DFT results

- B2 PdCu: MEAM (force field) mean atomic volume 12.7 Å3/atom; vs experimental value: volume = 13.34 Å³/atom (diffraction)
- HfIr₂ [Cmmm]: LDA mean atomic volume 15.5 Å3/atom
- VNbSiGe [Pmm2]: PET-MAD-S 1.6 (machine-learned potential) mean atomic volume 15.1 Å3/atom
- HfIn₃N₄ [Pm3̄m]: r2SCAN+SOC mean atomic volume 12.8 Å3/atom